ordered Hf0.5Ti0.5S2 (P3m1) was studied in r²SCAN+D3(BJ), where its C13 equals 9.65 GPa, its C33 equals 40.36 GPa, its C44 equals 7.77 GPa and its Poisson's ratio from the Hill-averaged bulk and shear moduli equals 0.245.
Within GGA-PBEsol, FeCo (P-6m2) is found to have a C13 of 171.3 GPa, a C33 of 598.8 GPa, a C44 of 119.2 GPa, a Poisson's ratio from the Hill-averaged bulk and shear moduli of 0.282, a polycrystalline longitudinal elastic wave velocity vl of 7.290 km/s and an isotropic aggregate VS of 4.016 km/s.
InTlSSe (R3m) was studied in GGA-PBE, where its C13 equals 27.94 GPa, its C33 equals 67.06 GPa, its C44 equals 21.70 GPa, its Poisson's ratio from the Hill-averaged bulk and shear moduli equals 0.290, its polycrystalline longitudinal elastic wave velocity vl equals 3.257 km/s and its isotropic aggregate VS equals 1.772 km/s.
Al3PAs2 (P3m1) was studied in PBE+D3(BJ), where its C13 equals 38.96 GPa, its C33 equals 153.6 GPa and its C44 equals 38.40 GPa.
titanium disulphide (TiS2) (P-3m1) was studied in LDA, where its C13 equals 14.99 GPa, its C33 equals 63.55 GPa, its C44 equals 21.92 GPa and its Poisson's ratio from the Hill-averaged bulk and shear moduli equals 0.202.
Within PBE+D3, ordered In0.5Ga0.5S (R3m) is found to have a C13 of 13.13 GPa, a C33 of 36.02 GPa and a C44 of 12.80 GPa.
Within GGA-PBEsol, Li2SbVO6 (R-3) is found to have a C13 of 115.2 GPa, a C33 of 268.0 GPa, a C44 of 114.8 GPa, a Poisson's ratio from the Hill-averaged bulk and shear moduli of 0.238, a polycrystalline longitudinal elastic wave velocity vl of 7.757 km/s and an isotropic aggregate VS of 4.547 km/s.
PtGeSeTe (P4/mmm) was studied in GGA-PBEsol, where its C13 equals 27.46 GPa, its C33 equals 210.4 GPa, its C44 equals 23.19 GPa, its Poisson's ratio from the Hill-averaged bulk and shear moduli equals 0.303, its polycrystalline longitudinal elastic wave velocity vl equals 4.093 km/s and its isotropic aggregate VS equals 2.174 km/s.
Within LDA, ordered TlCl0.5Br0.5 (P4mm) is found to have a C13 of 31.98 GPa, a C33 of 59.67 GPa, a C44 of 17.62 GPa, a Poisson's ratio from the Hill-averaged bulk and shear moduli of 0.328, a polycrystalline longitudinal elastic wave velocity vl of 2.764 km/s and an isotropic aggregate VS of 1.400 km/s.
Within GGA-PBE, Ga3PAs2 (P3m1) (keeping the Al3PAs2 lattice) is found to have a C13 of 30.73 GPa, a C33 of 142.0 GPa, a C44 of 39.30 GPa, a Poisson's ratio from the Hill-averaged bulk and shear moduli of 0.232, a polycrystalline longitudinal elastic wave velocity vl of 5.149 km/s and an isotropic aggregate VS of 3.042 km/s.
Within LDA, Zr2CP (P4/mmm) is found to have a C13 of 57.88 GPa, a C33 of 460.6 GPa, a C44 of 91.35 GPa, a Poisson's ratio from the Hill-averaged bulk and shear moduli of 0.226, a polycrystalline longitudinal elastic wave velocity vl of 7.611 km/s and an isotropic aggregate VS of 4.531 km/s.
ScAlO3 (R3c) was studied in GGA-PBEsol, where its C13 equals 99.48 GPa, its C33 equals 251.0 GPa, its C44 equals 104.1 GPa, its Poisson's ratio from the Hill-averaged bulk and shear moduli equals 0.269, its polycrystalline longitudinal elastic wave velocity vl equals 8.950 km/s and its isotropic aggregate VS equals 5.029 km/s. In the lab, ScAlO3 (Pnma) shows a transverse speed of sound of 4.86 km/s (polycrystal, bulk density 4.15 g/cm3). In the lab, ScAlO3 (perovskite, Pnma) shows a longitudinal speed of sound of 10.08 km/s (isotropic aggregate value).
LuAl3O6 (R3) was studied in GGA-PBE, where its C13 equals 91.37 GPa, its C33 equals 299.7 GPa, its C44 equals 94.51 GPa, its Poisson's ratio from the Hill-averaged bulk and shear moduli equals 0.273, its polycrystalline longitudinal elastic wave velocity vl equals 7.351 km/s and its isotropic aggregate VS equals 4.105 km/s.
PbGeO2 (P4mm) was studied in rev-vdW-DF2, where its C13 equals 17.52 GPa, its C33 equals 40.65 GPa, its C44 equals 18.86 GPa and its Poisson's ratio from the Hill-averaged bulk and shear moduli equals 0.299.
AsCuS2 (P3m1) was studied in GGA-PBEsol, where its C13 equals 63.58 GPa, its C33 equals 156.5 GPa, its C44 equals 33.75 GPa, its Poisson's ratio from the Hill-averaged bulk and shear moduli equals 0.313, its polycrystalline longitudinal elastic wave velocity vl equals 5.464 km/s and its isotropic aggregate VS equals 2.849 km/s.
Within GGA-PBE, wurtzite cadmium monosulfide is found to have a C13 of 37.24 GPa, a C33 of 85.84 GPa, a C44 of 15.04 GPa, a Poisson's ratio from the Hill-averaged bulk and shear moduli of 0.354, a polycrystalline longitudinal elastic wave velocity vl of 4.069 km/s and an isotropic aggregate VS of 1.936 km/s. In experiments on it, the C13 is 46.15 GPa (wurtzite), the C33 is 94.1 GPa (hexagonal, single crystal, 298 K), the C44 is 15 GPa, the Poisson's ratio is 0.364 (isotropic average of measured elastic constants), the longitudinal speed of sound is 4.5 km/s (single crystal, 300 K, piezoelectrically active mode) and the transverse speed of sound is 1.8 km/s (300 K).
InScAl2N4 (P3m1) was studied in GGA-PBE, where its C13 equals 101.3 GPa, its C33 equals 262.0 GPa and its C44 equals 53.55 GPa.
InScO3 (R3c) was studied in GGA-PBEsol, where its C13 equals 118.6 GPa, its C33 equals 229.9 GPa, its C44 equals 71.24 GPa, its Poisson's ratio from the Hill-averaged bulk and shear moduli equals 0.322, its polycrystalline longitudinal elastic wave velocity vl equals 6.889 km/s and its isotropic aggregate VS equals 3.527 km/s.
SnSeTe (P3m1) (keeping the PtSeTe lattice) was studied in r²SCAN+rVV10, where its C13 equals 130.9 GPa, its C33 equals 144.4 GPa, its C44 equals 26.44 GPa, its Poisson's ratio from the Hill-averaged bulk and shear moduli equals 0.453, its polycrystalline longitudinal elastic wave velocity vl equals 4.343 km/s and its isotropic aggregate VS equals 1.272 km/s.
Within GGA-PBEsol, KAgCl2 (P4/mmm) is found to have a C13 of 16.15 GPa, a C33 of 69.28 GPa and a C44 of 6.99 GPa.
Zn3SeTe2 (I-4m2) was studied in LDA, where its C13 equals 49.36 GPa, its C33 equals 76.54 GPa, its C44 equals 31.59 GPa, its Poisson's ratio from the Hill-averaged bulk and shear moduli equals 0.325, its polycrystalline longitudinal elastic wave velocity vl equals 4.006 km/s and its isotropic aggregate VS equals 2.041 km/s.
Within GGA-PBE, B2NP (P3m1) is found to have a C13 of 51.98 GPa, a C33 of 641.2 GPa and a C44 of 168.9 GPa.
Within GGA-PBEsol, TlCsBr2 (P-3m1) is found to have a C13 of 12.44 GPa, a C33 of 26.86 GPa, a C44 of 10.59 GPa, a Poisson's ratio from the Hill-averaged bulk and shear moduli of 0.335, a polycrystalline longitudinal elastic wave velocity vl of 2.160 km/s and an isotropic aggregate VS of 1.077 km/s.
Within AM05, GaBN2 (P-4m2) is found to have a C13 of 171.7 GPa, a C33 of 497.6 GPa, a C44 of 216.1 GPa, a Poisson's ratio from the Hill-averaged bulk and shear moduli of 0.219, a hardness (Vickers, empirical estimate) of 27.27 GPa and a polycrystalline longitudinal elastic wave velocity vl of 9.694 km/s.
Within GGA-PBE, ordered LiNb0.5Ta0.5O3 (R-3) is found to have a C13 of 97.91 GPa, a C33 of 275.7 GPa, a C44 of 111.0 GPa, a Poisson's ratio from the Hill-averaged bulk and shear moduli of 0.220, a polycrystalline longitudinal elastic wave velocity vl of 6.842 km/s and an isotropic aggregate VS of 4.098 km/s.
ordered Mg0.5Zn0.5Se (P3m1) was studied in GGA-PBEsol, where its C13 equals 37.14 GPa, its C33 equals 96.31 GPa and its C44 equals 15.45 GPa.
In2AlGa3N6 (P31m) was studied in GGA-PBEsol, where its C13 equals 95.94 GPa, its C33 equals 323.1 GPa, its C44 equals 73.65 GPa, its Poisson's ratio from the Hill-averaged bulk and shear moduli equals 0.284, its hardness (Vickers, empirical estimate) equals 12.89 GPa and its polycrystalline longitudinal elastic wave velocity vl equals 6.809 km/s.
ordered Sc0.5In0.5N (P4/nmm) was studied in GGA-PBE, where its C13 equals 122.2 GPa, its C33 equals 281.3 GPa, its C44 equals 130.2 GPa, its Poisson's ratio from the Hill-averaged bulk and shear moduli equals 0.238, its polycrystalline longitudinal elastic wave velocity vl equals 7.182 km/s and its isotropic aggregate VS equals 4.211 km/s.
Within GGA-PBE, MgY2S4 (P-6m2) is found to have a C13 of 37.27 GPa, a C33 of 119.3 GPa, a C44 of 5.54 GPa, a Poisson's ratio from the Hill-averaged bulk and shear moduli of 0.428, a polycrystalline longitudinal elastic wave velocity vl of 4.819 km/s and an isotropic aggregate VS of 1.713 km/s.
Within GGA-PBEsol, CuIr (P4/mmm) is found to have a C13 of 227.4 GPa, a C33 of 266.6 GPa, a C44 of 117.4 GPa, a Poisson's ratio from the Hill-averaged bulk and shear moduli of 0.357, a polycrystalline longitudinal elastic wave velocity vl of 4.742 km/s and an isotropic aggregate VS of 2.235 km/s.
Within GGA-PBEsol, ordered AlAs0.5Sb0.5 (P-4m2) is found to have a C13 of 46.62 GPa, a C33 of 92.37 GPa, a C44 of 42.46 GPa, a Poisson's ratio from the Hill-averaged bulk and shear moduli of 0.272, a hardness (Vickers, empirical estimate) of 5.040 GPa and a polycrystalline longitudinal elastic wave velocity vl of 5.150 km/s.
LaH2F (P4/mmm) was studied in GGA-PBE, where its C13 equals 6.98 GPa, its C33 equals 177.0 GPa and its C44 equals 4.19 GPa.